DFT results

| crystal | symmetry | system | theory | remark | result | experiment |
|---|---|---|---|---|---|---|
| AuAg3In8(111) slab | Pm-3m | 11.4 Å thick | HSE06 hybrid DFT | doubtful | near-Fermi-level density of states (DOS, window half-width ≈ 0.2 eV) 0.237 states/eV per atom | - |
| Sr2TiPtO6 | I4/m | - | HSE06 hybrid DFT | - | ΔHf -2.42 eV atom⁻¹ | - |
| M'-type yttrium tantalate | - | scandium dopant on an yttrium site, 1 in every 4 substituted | HISS | - | theoretical max. energy gap near EF 6.799 eV; theoretical E_LUMO − E_HOMO 6.799 eV | YTaO4 (P2/c): optical gap = 5.1 eV (at an unstated temperature, from absorption and luminescence, on a powder) |
| Au3AgSn2(100) slab | Cmcm | 12.0 Å thick | HSE06 hybrid DFT | - | near-Fermi-level density of states (DOS, window half-width ≈ 0.2 eV) 0.238 states/eV per atom | - |